CaCrF6 (Fm-3m) / SevenNet-0 (machine-learned potential) / mean atomic volume: 17.6 Å3/atom; vs experiment: CaCrF6 (R-3): volume = 14.54 Å³/atom (diffraction)
cubic double perovskite lead scandium niobate / HSE06 hybrid DFT / mean atomic volume: 13.4 Å3/atom